* NiPtAl2 (P4/mmm), +1.6% uniaxial strain along [001], other dimensions held: r²SCAN (remark: without LO-TO splitting) highest phonon wavenumber at q = 0 (without LO–TO splitting) 334 cm-1
* O₅SrWZn (C2/c): PET-OMat-S (machine-learned potential) (remark: without LO-TO splitting) highest phonon wavenumber at q = 0 (without LO–TO splitting) 879 cm-1
* hexagonal diamond Si, +4.5% shear strain between [1-100] and [0001]: modified Tersoff (force field) (remark: without LO-TO splitting) highest phonon wavenumber at q = 0 (without LO–TO splitting) 625 cm-1; vs experimental value: unstrained Si (4-layer polytype, P63/mmc): highest zone-centre phonon 516 cm⁻¹ (powder, Raman at room temperature)
* Pb3Sn2S2Se3 (R3m), -0.5% biaxial strain in the (11-20) plane: GGA-PBEsol (remark: without LO-TO splitting) highest phonon wavenumber at q = 0 (without LO–TO splitting) 221 cm-1
* Al₂C₄MoTi₅ (P3m1): SevenNet-l3i5 (machine-learned potential) (remark: without LO-TO splitting) highest phonon wavenumber at q = 0 (without LO–TO splitting) 693 cm-1
* MoPd₃Ti₄ (P4/mmm): PET-MAD-S 1.6 (machine-learned potential) (remark: without LO-TO splitting) highest phonon wavenumber at q = 0 (without LO–TO splitting) 288 cm-1
* BC₂Hg₂ (I4/mmm): PET-OMat-S (machine-learned potential) (remark: without LO-TO splitting) highest phonon wavenumber at q = 0 (without LO–TO splitting) 1389 cm-1
* AgCu₃Pt₂ (P3m1): PET-OMat-S (machine-learned potential) (remark: without LO-TO splitting) highest phonon wavenumber at q = 0 (without LO–TO splitting) 247 cm-1